[TPSS] ordered Hf0.5Zr0.5O2 [#11], (010) plane strained biaxially by -1.5% (remark: doubtful: the differences between the cells may be largely numerical noise or rounding): me* = 0.85 m_e
[LDA] AlN: atomic volume = 10.3 Å³ per atom [expt.: volume = 10.43 Å³/atom (diffraction)]
[PBEsol] NbMo [#65], (001) plane strained biaxially by -3% (remark: doubtful: differences from other cells or methods may come from unequal k-meshes, smearings or other settings; without LO-TO splitting): highest Γ-point phonon frequency = 257 cm-1
[PBEsol] ZrMn2 Laves phase: atomic volume = 13.8 Å³ per atom
[PBEsol] cubic La2O3 [Ia-3], +2.4% biaxial strain in the (111) plane, other dimensions held (remark: without LO-TO splitting): highest Γ-point phonon frequency = 481 cm-1 [expt.: unstrained La2O3 (P-3m1): highest zone-centre phonon = 408 cm⁻¹ (single crystal, Raman spectroscopy)]
[PBEsol] double perovskite Ba2MgWO6, (001) plane strained biaxially by +1.6%: computed electronic band gap = 2.78 eV
[WC] beta-Si3N4, at p = 4 GPa: atomic volume = 10.4 Å³ per atom [expt.: Si3N4 (P63/m) at ambient pressure: volume = 10.39 Å³/atom (150 K, diffraction)]
[PBE+U] GdAg3P3 [#63]: atomic volume = 21.2 Å³ per atom
[PET-OMat-S (machine-learned potential)] Co7NiSi8 [#146], (0001) plane strained biaxially by +0.75%: atomic volume = 11.0 Å³ per atom
[MACE-MPA-0 (machine-learned potential)] B20 RuGe: atomic volume = 14.6 Å³ per atom
[PBEsol] GdAuSn [#216]: density = 10.52 g/cm3, ⟨dNN⟩ = 2.894 angstrom, lattice constant a = 6.684 angstrom, average nearest-neighbor distance at the 4-coordinate Gd site = 2.894 angstrom
[PET-OMat-S (machine-learned potential)] AlWN2 [#44]: bulk modulus = 271 GPa
[PBE] Ru2Ir2Cu3Al7 [#99], (100) plane strained biaxially by -2.4% (remark: doubtful): total energy per atom referenced to zero strain = 13.43 meV/atom
[MACE-MPA-0+D3(BJ) (machine-learned potential)] ScGa2AlO6 [#146]: elastic tensor component C44 = 86.21 GPa, νH = 0.300, isotropic aggregate VP = 7.900 km s⁻¹, polycrystalline transverse sound velocity = 4.224 km s⁻¹, θD from the mean sound velocity = 654.3 K
[PBE] FeB-type TiSi [#62]: lattice constant a = 6.535 angstrom, length of lattice vector b = 3.647 angstrom, c = 5.006 angstrom, density = 4.229 g/cm3, ⟨dNN⟩ = 2.487 angstrom, shortest Si nearest-neighbour distance = 2.406 angstrom [expt.: a = 6.55, b = 3.64, c = 4.99 Å (published cell of synthetic TiSi, on the paper's own axes), density = 4.32 g/cm³ (orthorhombic, theoretical density)]
[r2SCAN] ferrite (Fe): elastic tensor component C12 = 152.2 GPa, elastic tensor component C44 = 94.29 GPa, maximum site-projected spin moment = 2.675 μ_B, νH = 0.339, isotropic aggregate VP = 5.720 km s⁻¹, polycrystalline transverse sound velocity = 2.823 km s⁻¹ [expt.: C12 = 141 GPa (α, single crystal), C44 = 118 GPa (cubic, single crystal, 298 K, adiabatic), ordered moment = 2.2 μB (for Fe, polarized neutron diffraction), Poisson's ratio = 0.29 (α, bcc), longitudinal speed of sound = 5957 m/s, or 5.957 km/s (293 K, soft iron), transverse speed of sound = 3240 m/s (293 K)]
[LDA] Zn3SiSe [#156]: heat of formation = 0.05 eV atom⁻¹
[PET-OMAD-S+D3(BJ) (machine-learned potential)] HgZnSeTe [R3m]: atomic volume = 27.3 Å³ per atom
[MACE-MPA-0 (machine-learned potential)] SnGe9 [Imm2]: atomic volume = 24.4 Å³ per atom
[PBE] PtNi3Si4 [#146]: density = 8.045 g/cm3, ⟨dNN⟩ = 2.388 angstrom, lattice constant a = 6.567 angstrom, c = 8.016 angstrom, average nearest-neighbor distance at the 7-coordinate Pt site = 2.537 angstrom
[PBE+D3(BJ)] Bi2SeTe2 [#166]: softest optical mode frequency at q = 0 (negative if unstable) = 41.45 cm-1
[PBE+U] Mg2Cr3CoO8 [#12]: heat of formation = -2.43 eV atom⁻¹
[PBE0@PBE] Sn2GeSiO8 [Cmmm]: computed electronic band gap = 4.01 eV
[PBE] Li2SnTeO6 [R3]: elastic tensor component C33 = 241.4 GPa, elastic tensor component C44 = 98.66 GPa, νH = 0.217, isotropic aggregate VP = 6.622 km s⁻¹, polycrystalline transverse sound velocity = 3.979 km s⁻¹, θD from the mean sound velocity = 593.5 K
[PET-OMat-S (machine-learned potential)] CoCu3 [#12]: softest optical mode frequency at q = 0 (negative if unstable) = 120.3 cm-1
[LDA] MgCd3Zn3Se7 [#160], (0001) plane strained biaxially by +3%: me* = 0.08 m_e
[PET-MAD-S 1.6 (machine-learned potential)] body-centered tetragonal ZnO: bulk modulus = 138 GPa [expt.: ZnO (wurtzite, P63mc): bulk modulus = 142.6 GPa (x-ray diffraction under pressure)]
[PBEsol] cubic BaZrO3, relaxed from R3m: total energy with respect to the Pm-3m structure = 0.02 meV/atom
[PBEsol] ordered Ti0.5Zr0.5N [#123]: density of states within about 0.2 eV of the Fermi energy = 0.401 states/eV per atom, average vF = 7.559 10⁵ m/s
[PBE+D3(BJ)] BaCaF4 [R-3m]: heat of formation = -4.05 eV atom⁻¹
[MACE-MPA-0+D3(BJ) (machine-learned potential)] HfTiO4 [P21212]: heat of formation = -3.47 eV atom⁻¹ [expt.: HfTiO4 (orthorhombic alpha-PbO2 type, disordered, Pbcn): formation enthalpy = -2034 kJ/mol, or -3.513 eV/atom (powder, 298 K, oxide-melt solution calorimetry with tabulated oxide enthalpies)]
[rev-vdW-DF2] MoSn2Se6 [C2/m]: atomic volume = 24.3 Å³ per atom